DFT results

As measured, PbNb3 (Pm-3n) has a volume of 18.30 Å³/atom (diffraction).
Task: estimate the vdW-DF-cx result for A15 PbNb3.
Answer: atomic volume 18.8 A^3/atom

Experiment gives Si2ON2 (Cmc21) a volume of 11.76 Å³/atom (diffraction).
Task: estimate the HSE06+D3 result for Si2ON2 [Cmc21].
Answer: atomic volume 11.6 A^3/atom

Task: estimate the r2SCANh result for RbCaF3 [Pm-3m].
Answer: stiffness matrix element C33 123 GPa, stiffness matrix element C44 21.0 GPa and stiffness matrix element C66 21.0 GPa

Task: estimate the r2SCAN0 result for EuMnO3 [Pnma].
Answer: total magnetic moment per atom 0.40 μB/atom

Q: What does revPBE give for H-phase AlTi2C?
A: The atomic volume is 14.2 A^3/atom.

Q: What does AM05 give for 1T-TiSe2 (remark: the same as without the splitting, since it is a metal in AM05)?
A: The highest zone-centre mode frequency (LO/TO splitting included) is 297 cm-1.

Measurements on USi2 (I41/amd) find a = 3.922, c = 14.154 Å (diffraction).
Task: estimate the revTPSS result for the uranium silicide USi2 [I4_1/amd].
Answer: lattice parameter along the a axis 3.862 Å and c lattice constant 14.059 Å

Experiment gives NiDySb (F-43m) a = 6.298 Å (powder).
Q: What does r2SCANh give for half-Heusler NiDySb?
A: The lattice parameter along the a axis is 6.296 Å.

Experimentally, PdSe (P42/mbc) has a = 11.565, c = 6.998 Å.
Q: What does PBE0 give for PdSe [P42/mbc]?
A: The lattice parameter along the a axis is 11.630 Å and the c lattice constant is 7.069 Å.

Q: What does r2SCANh give for C14 HfMn2 [P63/mmc] (remark: in its own antiferromagnetic order)?
A: The total magnetic moment per atom is 0.00 μB/atom.

In the lab, TaGa3Ca3Si2O14 (P321) shows a C11 of 156.3 GPa (impedance and pulse-echo), a C12 of 83.15 GPa (4.2 K, ultrasonic pulse-echo) and a C13 of 70.6 GPa (4.2 K, ultrasonic pulse-echo).
Q: What does rVV10 give for TaGa3Ca3Si2O14 [P321]?
A: The rigidity modulus μ of the isotropic aggregate is 34.3 GPa, the Young's modulus (isotropic average) is 93.0 GPa, the ν_iso is 0.354, the stiffness matrix element C11 is 150 GPa, the stiffness matrix element C12 is 74.6 GPa and the stiffness matrix element C13 is 77.0 GPa.

Task: estimate the B3LYP result for the aluminum tungsten oxide Al2W3O12 [Pbcn].
Answer: stiffness matrix element C33 150 GPa, stiffness matrix element C44 51.4 GPa and stiffness matrix element C66 39.8 GPa

Experiment gives ZnSb (Pbca) a band gap of 0.56 eV (298 K, from conductivity slope or optical absorption edge, not stated which).
Task: estimate the r2SCANh result for orthorhombic ZnSb (on the r2SCAN structure).
Answer: calculated energy gap 0.73 eV

Task: estimate the DFT-PBEsol result for NdGaO3 [Pnma].
Answer: highest zone-centre mode frequency (LO/TO splitting included) 668 cm-1

Task: estimate the DFT-HSE06 result for Tb2Ba3P4S16 [Pbcn] (remark: 4f levels left out).
Answer: calculated smallest direct gap 3.45 eV

When ZnS (P63mc) is measured, the C33 is 140.8 GPa, the C44 is 29 GPa (single crystal, ultrasonic) and the C66 is 32.4 GPa.
Task: estimate the BEEF-vdW result for wurtzite ZnS [P6_3mc].
Answer: stiffness matrix element C33 132 GPa, stiffness matrix element C44 27.2 GPa and stiffness matrix element C66 31.5 GPa

Q: What does PBE+D3 give for 3R-InAgO2?
A: The enthalpy of formation is -1.05 eV atom⁻¹.

Measurements on SnAu (P63/mmc) find a = 4.322, c = 5.523 Å (NiAs type, 298 K).
Task: estimate the rVV10 result for delta-SnAu [P6_3/mmc].
Answer: lattice parameter along the a axis 4.447 Å and c lattice constant 5.771 Å

Q: What does revTPSS give for the thallium vanadium sulfide Tl3VS4 [I-43m]?
A: The enthalpy of formation is -0.58 eV atom⁻¹.

Task: estimate the RPBE result for olivine-type Mg2GeSe4.
Answer: lattice parameter along the a axis 13.816 Å, lattice parameter b 8.054 Å and c lattice constant 6.454 Å

As measured, SnMg2 (Fm-3m) has a volume of 25.80 Å³/atom (diffraction).
Task: estimate the B3LYP result for antifluorite SnMg2 [Fm-3m].
Answer: atomic volume 26.2 A^3/atom

Q: What does optB88-vdW give for thiospinel Cr2ZnS4?
A: The stiffness matrix element C33 is 132 GPa, the stiffness matrix element C44 is 46.2 GPa and the stiffness matrix element C66 is 46.2 GPa.

When MnSi (P213) is measured, a = 4.557 Å (cubic).
Task: estimate the OFR2 result for FeSi-type MnSi.
Answer: lattice parameter along the a axis 4.482 Å

Experimentally, CaMgC2O6 (R-3) has a = 4.84, c = 15.95 Å (dolomite).
Task: estimate the DFT-PBE result for dolomite CaMgC2O6.
Answer: lattice parameter along the a axis 4.856 Å and c lattice constant 16.222 Å